DFT results

crystal  space group  case  method  remark  volume [Å³ per atom]  expt.
CHf$_2$In MAX phase  -  -  r2SCAN  -  17.6  -
As$_2$CaNi$_2$  I4/mmm  -  PBEsol  -  16.1  -
M-NbO$_4$Y  -  -  PBEsol  -  12.1  volume = 12.36 Å³/atom (diffraction)
TaWGe  P3m1  -  r2SCAN  -  17.3  -
AlCNTa  P3m1  -  PBEsol  -  12.4  -
CHfNTa  P3m1  -  r2SCAN  -  11.4  -
antifluorite K$_2$Te  -  -  r2SCAN  -  45.1  volume = 46.50 Å³/atom (diffraction)
A15 AlMo$_3$  Pm$\bar{3}$n  P = 12 GPa  r2SCAN  -  14.4  -
TaNb3P4  C2  -  PBEsol  -  15.5  -
AlBaSi  P$\bar{6}$m2  -  PBE  -  27.9  -
Ag$_2$S  Pn$\bar{3}$m  -  r2SCAN  doubtful  26.0  Ag2S (P21/c): volume = 17.97 Å³/atom (diffraction)
ordered BaTe$_{0.75}$S$_{0.25}$  Pm$\bar{3}$m  -  r²SCAN+D3(BJ)  -  40.9  -